DFT results

Formula & Symmetry & Case & Functional & Remark & Result & experimental value \\
\hline
Ge$_{2}$SiN$_{4}$ & P2$_{1}$/m, No. 11 & +1.5% biaxial strain in the (001) plane, other dimensions held & DFT-PBEsol & - & strain energy E$_{s}$ 7.441 meV/atom; average in-plane stress (tensile positive) 6.854 GPa & - \\
PtCu & Pm-3m & - & DFT-PBEsol & - & mass per unit volume 16.21 g/cc; mean nearest-neighbour (NN) spacing 2.582 Å; lattice constant a 2.981 Å; shortest interatomic distance involving Pt 2.582 Å & PtCu (rhombohedral mineral, R-3m): density = 15.63 g/cm³ (calculated from X-ray cell) \\
orthorhombic tridymite (silicon(IV) oxide) & C222$_{1}$, No. 20 & -1.6% biaxial strain in the (100) plane & DFT-PBEsol & - & lattice constant a 4.960 Å; b-axis lattice constant 8.733 Å; unit cell dimension c 8.185 Å; mass per unit volume 2.251 g/cc; mean nearest-neighbour (NN) spacing 1.613 Å; min. Si–1NN distance 1.607 Å & SiO2 (C2221): a = 5.034, b = 8.755, c = 8.212 Å (diffraction, on the paper's own axes); unstrained SiO2 (α-tridymite, C2221): density = 2.26 g/cm³ (natural mineral) \\
ZrPd$_{3}$Si$_{3}$Ge & Pm, No. 6 & - & DFT-r2SCAN & doubtful: it includes the strain energy of another functional's geometry & ΔE$_{f}$ -0.4 eV per atom & - \\
Sc$_{2}$GaAlO$_{6}$ & Cm, No. 8 & - & DFT-PBE & - & volume 11 Å^3/atom & - \\
Hf$_{4}$AuMgAl$_{6}$ & C2/m, No. 12 & - & MACE-MPA-0 (machine-learned potential) & - & ΔE$_{f}$ -0.4 eV per atom & - \\
FeCo$_{2}$NiB$_{2}$ & Cm, No. 8 & -2% biaxial strain in the (010) plane & PET-OMat-S (machine-learned potential) & - & volume 9 Å^3/atom & - \\
ordered In$_{0.5}$Al$_{0.5}$N & P3m1, No. 156 & +3% uniaxial strain along [0001] & GW (G0W0 from PBEsol) & - & theoretical VBM–CBM gap 1.4 eV & In0.5Al0.5N (alloy, wurtzite, P63mc): optical gap = 2.56 eV (film, sputtered on sapphire, degenerate n-type 10^20-10^21 cm-3, Burstein-Moss shifted) \\